DFT results

At the r2SCAN+SOC level, Ca3SiS (#156) shows a calculated smallest direct gap of 1.085 eV.
At the PBE+D3(BJ) level, In4Te2SeS (#156) (remark: doubtful) shows a density of 5.524 g/cm³.
At the DFT (PBE) level, the scandium indium nitride Sc3InN4 (#12) (+1.6% isotropic strain within the (100) plane) shows a lattice constant a of 10.61 Å, a lattice constant b of 3.291 Å, a lattice constant c of 5.681 Å, a density of 5.197 g/cm³, a mean distance to the nearest neighbour of 2.260 Å and a shortest distance from In to its first shell of neighbours of 2.355 Å.
At the r2SCAN meta-GGA level, tetragonal HfO2 (remark: doubtful: it includes the strain energy of another functional's geometry) shows an energy relative to the Pca21 structure of 26.67 meV/atom.
At the DFT (PBE) level, the strontium nickel arsenide SrNi2As2 (#129) (remark: doubtful: it includes the strain energy of another functional's geometry) shows a formation energy of -0.6 eV per atom.
According to revPBE, alpha-Ta has a density of states within about 0.2 eV of the Fermi level of 1.336 states/eV per atom and a mean Fermi velocity of 5.899 10⁵ m/s.
At the r2SCAN meta-GGA level, Cu2CN2 (I4/mmm) (-2.25% biaxial strain in the (100) plane) (remark: without LO-TO splitting) shows a highest zone-center phonon frequency of 2016 cm⁻¹.
At the DFT (PBEsol) level, Nb2Cr2CN (P4mm) (+3% uniaxial strain along [100]) shows a calculated band gap of 0.0 eV.
In experiments on unstrained SiC (P3m1), the volume is 10.33 Å³/atom (diffraction). At the Tersoff (force field) level, 39R-SiC (#160) (+1.5% isotropic strain within the (0001) plane) shows a volume of 11 Å³ per atom.
According to SevenNet-0 (machine-learned potential), the gallium aluminum arsenide GaAl2As3 (#156) (+1% isotropic strain within the (0001) plane) has a volume of 24 Å³ per atom.
At the DFT-LDA level, WAs2O7 (P21/c) (+0.8% biaxial strain in the (010) plane) shows a mean electron effective mass of 1.09 electron masses.
At the r2SCAN meta-GGA level, the copper indium gallium oxide Cu2InGaO4 (#164) shows a lowest optical phonon at the zone centre (negative if imaginary) of 44.10 cm⁻¹.
When MoB (I41/amd) at ambient pressure is measured, the volume is 10.23 Å³/atom (diffraction). At the r2SCAN meta-GGA level, β-MoB (#63) (at 10 gigapascals) shows a volume of 10 Å³ per atom.
At the MACE-MPA-0 (machine-learned potential) level, TaLi2AsO6 (#146) shows a volume of 10 Å³ per atom.
At the rev-vdW-DF2 level, W2Se3Te (#156) (+3% isotropic strain within the (0001) plane) shows a lattice constant a of 3.460 Å, a lattice constant c of 13.17 Å, a density of 8.907 g/cm³, a mean distance to the nearest neighbour of 2.602 Å, a shortest distance from Te to its first shell of neighbours of 2.732 Å and a longest distance from Te to its first shell of neighbours of 2.732 Å.
According to DFT (PBE), the indium copper oxide InCu3O2 (#3) (uniaxial strain ∥ [100]: +2.4%, transverse dimensions constant) has an energy relative to the unstrained cell of 1.785 meV/atom and a uniaxial stress, positive in tension of 1.731 GPa.
At the SevenNet-l3i5 (machine-learned potential) level, Sr2MgB2S6 (C2/m) shows a formation energy of -1.2 eV per atom.
According to CHGNet 0.3.0 (machine-learned potential), the tin silicide SnSi7 (#146) (remark: without LO-TO splitting) has a highest zone-center phonon frequency of 335 cm⁻¹.
At the HSE06@PBE level, KBiHf2O6 (Pmm2) (at 7.5 GPa) shows a calculated smallest direct gap of 5.240 eV.
According to LDA (VWN), the strontium indium tantalum nitride Sr2InTaN4 (#12) has a calculated smallest direct gap of 1.029 eV.
At the PET-OMAD-S (machine-learned potential) level, L12 AuPd3 (#221) (ε_biax = +2% in the (110) plane, all other strains zero) shows an energy relative to the unstrained cell of 13.74 meV/atom and a mean in-plane stress, positive in tension of 7.173 GPa.
At the DFT (PBE) level, CuMnS2 (R-3m) (on the lattice of CuMnSe2) shows a net magnetic moment of 1.0 μB per atom.
As measured, SiO2 (amorphous, fused silica) has a band gap of 9.0 eV (298 K). At the r2SCAN meta-GGA level, SiO2 (#181) shows a calculated band gap of 6.3 eV.
At the WC level, Cd4MnS5 (R3m) shows a calculated band gap of 0.4 eV.
According to DFT (PBEsol), the zirconium tantalum vanadium nitride ZrTaV2N4 (#166) has a density of 9.080 g/cm³, a mean distance to the nearest neighbour of 2.117 Å, a lattice constant a of 3.053 Å, a lattice constant c of 29.23 Å and a mean distance from the V site to its 6 nearest neighbours of 2.098 Å.
At the DFT (PBEsol) level, the Fe-Co-Pt compound Fe2CoPt (#187) (at the lattice parameters of Fe2CoNi) shows a mean distance to the nearest neighbour of 2.388 Å and a mean distance from the Pt site to its 12 nearest neighbours of 2.518 Å.
At the GFN1-xTB (tight binding) level, Ge4C (#74) shows a volume of 19 Å³ per atom.
At the DFT (PBE) level, the Y-Ni-Al compound YNiAl3 (#62) shows a largest spin moment on one atom of 0.000 μB.
According to DFT (PBE), Zr2HfCN2 (#107) (+1.6% isotropic strain within the (001) plane) has a strain normal to the (001) plane of -0.713 %.
In experiments on K2PtBr4 (P4/mmm), a = 7.35, c = 4.326 Å (cell quoted from ICSD 6063). At the DFT (PBE) level, K2PtBr4 (P4/mmm) shows a lattice constant a of 7.499 Å, a lattice constant c of 4.481 Å, a density of 3.907 g/cm³, a mean distance to the nearest neighbour of 2.754 Å, a shortest distance from Br to its first shell of neighbours of 2.466 Å and a longest distance from Br to its first shell of neighbours of 2.466 Å.
According to PET-OMat-S (machine-learned potential), TiTaNbCo9 (P4mm) has an elastic constant C44 of 155.0 GPa, a Poisson's ratio (Hill average) of 0.280, a longitudinal speed of sound in a polycrystal of 5.946 km/s, a transverse speed of sound in a polycrystal of 3.288 km/s and an elastic Debye temperature of 478.5 K.
According to DFT (PBE), Ta4PBr (P4mm) (remark: doubtful) has a lattice constant c of 10.60 Å.